How well do first-principles methods describe Na2MnP5O15 (P21/m)?

Volume. Calculations give 13.04 Å³/atom with r2SCAN+U. In the lab it is 12.99 Å³/atom (diffraction).